{"compound": "NiAl (nickel monoaluminide)", "space_group": "R-3m", "method": "DFT-PBEsol", "calculated Eg [eV]": 0.00, "lab value": "NiAl (CsCl structure, Pm-3m): band gap = 0 eV (metallic, no gap)"}
{"compound": "Cu6SeS5", "space_group": "P3m1", "system": "[0001], [1-100] shear strain component = +1.5%", "method": "PET-MAD-S 1.6 (machine-learned potential)", "strain energy [meV/atom]": 0.103, "shear stress [GPa]": 0.164}
{"compound": "hcp elemental magnesium", "method": "PET-OMat-S (machine-learned potential)", "average volume per atom [Å^3/atom]": 22.7, "lab value": "volume = 23.24 Å³/atom (diffraction)"}
{"compound": "GeSi2O6", "space_group": "C2", "system": "+1.2% biaxial strain in the (001) plane", "method": "DFT-HSE06", "calculated lowest direct bandgap [eV]": 6.888}
{"compound": "rock salt silver monobromide", "space_group": "Fm-3m", "method": "PBE+D3", "Voigt-Reuss-Hill Poisson ratio ν_VRH": 0.400, "longitudinal sound velocity vl (polycrystalline) [km s⁻¹]": 2.945, "polycrystalline transverse sound velocity [km s⁻¹]": 1.205, "Debye temperature ΘD from the average sound velocity [K]": 140.7, "lab value": "Poisson's ratio = 0.399, longitudinal speed of sound = 3.06 km/s (low temperature, LA phonon velocity near zone centre), Debye temperature = 140 K (calorimetric)"}
{"compound": "Co2NiSi6", "space_group": "P-3m1", "method": "DFT-PBE", "formation enthalpy [eV atom⁻¹]": -0.46}
{"compound": "Sr2TiMnTe6", "space_group": "P-3m1", "method": "DFT-PBE", "calculated Eg [eV]": 0.00}
{"compound": "Cd2Zn3Se4Te", "space_group": "Imm2", "system": "+3% (001) biaxial strain", "method": "DFT (LDA)", "remark": "doubtful: the gap is so narrow that the bands may be inverted", "hole effective mass mh* harmonically averaged over directions [m0]": 0.095}
{"compound": "CrVO4-type PVO4", "system": "uniaxial strain ∥ [100]: -1.2%", "method": "PET-OMat-S (machine-learned potential)", "remark": "not the ground state", "average volume per atom [Å^3/atom]": 11.3, "lab value": "unstrained PVO4 (Cmcm): volume = 10.65 Å³/atom (diffraction)"}
{"compound": "TaMoC2", "space_group": "P4/mmm", "method": "WC", "formation enthalpy [eV atom⁻¹]": -0.29}
{"compound": "rock salt erbium monosulfide", "system": "uniaxial strain ∥ [001]: +1.2%", "method": "DFT-PBE", "remark": "not the ground state", "average volume per atom [Å^3/atom]": 21.8, "lab value": "unstrained ErS (Fm-3m): volume = 20.15 Å³/atom (diffraction)"}
{"compound": "SiSn", "space_group": "P6_3mc", "method": "MS2", "hole effective mass mh* harmonically averaged over directions [m0]": 0.163}
{"compound": "Si2CGe", "space_group": "P-4m2", "system": "uniaxial strain ∥ [110]: +2%", "method": "DFT-PBE", "strain energy [meV/atom]": 3.278, "σ_uniaxial (tensile > 0) [GPa]": 3.529}
{"compound": "Sc5InN6", "space_group": "P2/m", "system": "+0.8% (001) biaxial strain", "method": "DFT-PBE", "hole effective mass mh* harmonically averaged over directions [m0]": 0.449, "strain energy [meV/atom]": 2.069, "direction-averaged in-plane stress σip (positive for tension) [GPa]": 3.496}
{"compound": "orthorhombic caesium lead bromide", "method": "HSE06@PBE", "calculated Eg [eV]": 3.62}
{"compound": "BiSbTe3", "system": "nanosheet, biaxial in-plane strain ε = -0.5%", "method": "DFT-PBEsol", "electron affinity χ [eV]": 4.29}
{"compound": "PbO", "system": "sheet, +1% biaxial strain in its plane", "method": "AM05", "strain energy [meV/atom]": 1.303, "mean in-plane 2D stress (positive = tensile) [N/m]": 0.492}
{"compound": "Zr2TeS2Se", "system": "nanosheet, lattice parameters set to Sn2TeS2Se values", "method": "DFT-HSE06", "remark": "doubtful: the step to a band edge, which was taken from another method's bands, may not hold here", "ionization energy [eV]": 5.37}
{"compound": "TiNb2TaC4", "space_group": "P2/m", "system": "-1.2% biaxial strain in the (100) plane", "method": "DFT (LDA)", "calculated Eg [eV]": 0.00}
{"compound": "MgO (magnesium monoxide)", "space_group": "P4_2/mnm", "method": "DFT-PBEsol", "average volume per atom [Å^3/atom]": 12.7, "lab value": "MgO (Fm-3m): volume = 9.33 Å³/atom (298 K, diffraction)"}
{"compound": "HfZr2TaN4", "space_group": "P3m1", "method": "SCAN", "D(E) averaged from about 0.4 eV below to about 0.4 eV above EF [states/eV per atom]": 0.308}
{"compound": "NbW2MoSi8", "space_group": "P2/m", "system": "+2.25% (010) biaxial strain", "method": "revPBE", "calculated Eg [eV]": 0.00}
{"compound": "Mg2Bi", "space_group": "Fm-3m", "method": "DFT-PBE", "remark": "without LO-TO splitting", "highest phonon wavenumber at q = 0 (without LO–TO splitting) [cm⁻¹]": 148}
{"compound": "Ti2CGe MAX phase", "space_group": "P63/mmc", "system": "+3% uniaxial strain along [0001]", "method": "SevenNet-l3i5 (machine-learned potential)", "average volume per atom [Å^3/atom]": 13.7}